{"formula": "Ba₂SbVO₆", "sg": "No. 6", "xc": "PET-OMat-S (machine-learned potential)", "remark": "doubtful: it relaxed to a cell whose proportions differ from the given one's by over 8%", "modulus of rigidity (Hill average) [GPa]": 24.03, "aggregate Young's modulus Y (VRH) [GPa]": 64.04, "polycrystalline Poisson's ratio ν (Hill average)": 0.333, "isotropic aggregate VP [km s⁻¹]": 4.418, "transverse sound velocity vt of the polycrystalline aggregate [km s⁻¹]": 2.212, "Debye temperature from elastic constants [K]": 280.0}
{"formula": "MgCdZn₂O₄", "sg": "No. 38", "xc": "SevenNet-l3i5 (machine-learned potential)", "modulus of rigidity (Hill average) [GPa]": 27.46, "aggregate Young's modulus Y (VRH) [GPa]": 75.68, "maximum zone-centre vibrational frequency of the computational cell [cm-1]": 551.4, "mixing energy relative to MgZnO₂ and CdZnO₂ in the Cmmm structure [meV atom⁻¹]": 18.10, "polycrystalline Poisson's ratio ν (Hill average)": 0.378, "isotropic aggregate VP [km s⁻¹]": 5.346}
{"formula": "ordered Si₀.₃₇₅Ge₀.₆₂₅", "sg": "No. 215", "xc": "GFN1-xTB (tight binding)", "modulus of rigidity (Hill average) [GPa]": 37.61, "aggregate Young's modulus Y (VRH) [GPa]": 96.47, "mixing energy relative to Ge and Si in the Fd3̄m structure [meV atom⁻¹]": -46.25, "polycrystalline Poisson's ratio ν (Hill average)": 0.282, "HV (empirical estimate) [GPa]": 5.679, "isotropic aggregate VP [km s⁻¹]": 5.595}
{"formula": "ordered ScAs₀.₂₅P₀.₇₅", "sg": "No. 221", "xc": "GGA-PBEsol", "modulus of rigidity (Hill average) [GPa]": 64.27, "aggregate Young's modulus Y (VRH) [GPa]": 159.2, "maximum zone-centre vibrational frequency of the computational cell [cm-1]": 312.8, "mixing energy relative to ScAs and ScP in the Fm3̄m structure [meV atom⁻¹]": 8.845, "polycrystalline Poisson's ratio ν (Hill average)": 0.239, "isotropic aggregate VP [km s⁻¹]": 6.934}
{"formula": "NbVO₅", "sg": "No. 9", "xc": "PET-OMat-S (machine-learned potential)", "modulus of rigidity (Hill average) [GPa]": 54.79, "aggregate Young's modulus Y (VRH) [GPa]": 138.9}
{"formula": "face-centered cubic Ni", "xc": "MEAM (force field)", "modulus of rigidity (Hill average) [GPa]": 93.11, "aggregate Young's modulus Y (VRH) [GPa]": 239.8, "single-crystal elastic constant C11 [GPa]": 261.7, "single-crystal elastic constant C12 [GPa]": 151.1, "single-crystal elastic constant C44 [GPa]": 132.0, "expt.": "shear modulus 76 GPa (typical value), Young's modulus 210 GPa (approximate), C11 248.1 GPa (single crystal, 300 K), C12 153 GPa (fcc), C44 124.7 GPa (cubic, single crystal, 298 K)"}
{"formula": "Nb2AsP", "sg": "Imm2", "xc": "GGA-PBEsol", "modulus of rigidity (Hill average) [GPa]": 108.0, "aggregate Young's modulus Y (VRH) [GPa]": 272.4}
{"formula": "Au₅CuSn₆", "sg": "No. 12", "xc": "MACE-MPA-0 (machine-learned potential)", "modulus of rigidity (Hill average) [GPa]": 16.60, "aggregate Young's modulus Y (VRH) [GPa]": 46.30, "polycrystalline Poisson's ratio ν (Hill average)": 0.395, "isotropic aggregate VP [km s⁻¹]": 3.008, "transverse sound velocity vt of the polycrystalline aggregate [km s⁻¹]": 1.256, "Debye temperature from elastic constants [K]": 148.4}